First-principles data

| crystal | symmetry | case | theory | remark | result | measured |
|---|---|---|---|---|---|---|
| As4 Ba2 Mg2 Sr1 | C2/m | - | DFT (PBEsol) | without LO-TO splitting | top optical phonon 276 cm⁻¹ | - |
| Ga3 V1 Zn3 | R-3m | - | DFT (PBEsol) | - | energy of formation -0.1 eV per atom | - |
| K2PtS2 | Immm | - | DFT (r2SCAN) | - | computed smallest direct gap 2.130 eV | - |
| ordered Mg0.5Zn0.5IrGa | P-3m1 | - | hybrid DFT (HSE06) | - | elastic constant C33 236.7 GPa; elastic constant C44 41.63 GPa; Poisson's ratio (Hill average) 0.381; longitudinal speed of sound in a polycrystal 4.231 km/s; transverse speed of sound in a polycrystal 1.857 km/s; elastic Debye temperature 256.2 K | - |
| Ge1 Ni1 Pd1 Zr1 | F-43m | - | mBEEF | - | volume 15 Å³ per atom | - |
| Cu3Si (tricopper silicide) | Pmmm | - | hybrid DFT (HSE06) | doubtful: it includes the strain energy of another functional's geometry | energy of formation 0.0 eV per atom | Cu3Si (phase not stated): formation enthalpy -13.6 kJ/mol |
| Pb2MgSnSe4 | P2/m | +2.25% uniaxial strain along [010] | DFT (LDA) | - | volume 26 Å³ per atom | - |
| ordered In0.25Ga0.75P0.75As0.25 | Amm2 | - | hybrid DFT (HSE06) | - | volume 22 Å³ per atom | - |
| Ti2TaS5Se | P3m1 | at 6 GPa | DFT (LDA) | - | density of states within about 0.2 eV of the Fermi level 0.356 states/eV per atom | - |
| Lu1 Se4 V1 | I41/a | - | hybrid DFT (HSE06) | - | highest zone-centre vibration of the computed cell 357.2 cm⁻¹ | - |
| YbNi2Si2 | I4/mmm | - | MACE-MPA-0 (machine-learned potential) | - | lowest optical phonon at the zone centre (negative if imaginary) 128.4 cm⁻¹ | - |
| KLiSe | P4/nmm | - | LDA (VWN) | - | computed smallest direct gap 2.474 eV | - |
| Bi1 In2 Sb1 | I-42d | - | DFT (LDA) | - | energy of formation -0.1 eV per atom | - |
| Ca2 Cd1 O3 | Immm | - | DFT (PBEsol) | - | volume 13 Å³ per atom | - |
| TiRhAs | F-43m | -1% uniaxial strain along [111] | B1WC | - | computed smallest direct gap 2.609 eV | - |
| Ni2 Pt7 | P-31m | +2.4% biaxial strain in the (11-20) plane | HSE12s | - | density of states within about 0.2 eV of the Fermi level 0.436 states/eV per atom; spin polarisation near the Fermi level -26.08 %; largest spin moment on one atom 1.661 μB | - |
| Mo8 W1 | I4/mmm | +2.4% biaxial strain in the (100) plane | DFT (PBEsol) | - | density of states within about 0.2 eV of the Fermi level 0.627 states/eV per atom; energy relative to the unstrained cell 29.49 meV/atom; mean in-plane stress, positive in tension 12.35 GPa | - |
| LiCo2GaSe4 | I-42m | - | WC | - | computed band gap 0.5 eV | - |
| monoclinic Ba2BiTaO6 | - | +3% biaxial strain in the (100) plane | DD-RSH-CAM | - | computed smallest direct gap 4.185 eV | Ba2BiTaO6 (R-3): band gap 3.2 eV (film, 40 nm, optical absorption) |
| ordered In0.6Ga0.4P0.8Sb0.2 | R3m | +1.6% biaxial strain in the (0001) plane | DFT (r2SCAN) | - | energy relative to the unstrained cell 5.331 meV/atom; mean in-plane stress, positive in tension 2.062 GPa | - |
| As1 Ga2 O8 Ta1 | Cmmm | - | RPA@r2SCAN | - | energy of formation -2.1 eV per atom | - |
| S4 Se4 Sn3 Ti1 | P3m1 | - | DFT (LDA) | doubtful: the gap is so narrow that the bands may be inverted | mean electron mass 0.98 electron masses | - |
| Sr2Ni3P4 | P-4m2 | on the lattice of Ca2Ni3P4 | DFT (PBEsol) | - | resistivity from phonons at 300 K (in the basal plane) 22.33 μΩ cm; resistivity from phonons at 300 K (along c) 24.59 μΩ cm; electron-phonon coupling constant λ 0.324; electrons' mean free path at 300 K 6.827 nm | - |
| Mg2CdZnSe4 | Pmm2 | - | r2SCAN0 | - | computed band gap 3.6 eV | - |